Calculated properties

## cubic SrTiO3 in Pm-3m, Hf substituting for Sr, 1 in 8
DFT (r2SCAN) results
remark: doubtful: the cell's symmetry or starting geometry may have kept it from a lower structure
lattice constant a: 3.893 Å
mean distance from the doped site to its 12 nearest neighbours: 2.598 Å
change in volume per atom: -1.038 %

## CuAgCs2Br5Cl in No. 107
hybrid DFT (HSE06) results
remark: doubtful
calculated band gap: 0.42 eV

## B20 NiSi
DFT (PBEsol) results
density of states within about 0.4 eV of the Fermi level: 0.350 states/eV per atom

## chalcopyrite-type FeAgS2, substitutional Pb on the Ag site (Pb_Ag), site fraction 1/16
PBE0 results
remark: doubtful
calculated widest gap near the Fermi level: 1.787 eV
calculated gap between filled and empty levels: 1.787 eV
net spin moment of the cell: 1 μB
observed: FeAgS2 (I-42d): band gap 0.88 eV (nanostructure, optical measurements on nanowire ensembles)